lead(II,IV) oxide (#55), under biaxial strain of -0.5% in the (001) plane by r2SCAN => volume 16.9 Å³ per atom [observed: unstrained Pb3O4 (P42/mbc): volume = 18.20 Å³/atom (293 K, diffraction)]
InAu2Al2P5 (#20) by r2SCAN => volume 21.6 Å³ per atom
Sc3YGaN5 (#44) by r2SCAN => volume 11.8 Å³ per atom
ZrTiPd2Si4 (#6), under biaxial strain of -0.75% in the (001) plane by PET-OMat-S (machine-learned potential) => volume 15.6 Å³ per atom
Zr4NiPd3Sn4 (Fmm2) by rev-vdW-DF2 => volume 21.2 Å³ per atom
Mo2Ga2C (#194) by optPBE-vdW => volume 14.9 Å³ per atom
Lu6Se5 (C2/m) by PET-OMat-S (machine-learned potential) => volume 23.6 Å³ per atom
rubidium cobalt fluoride (#123) by r2SCAN => volume 13.7 Å³ per atom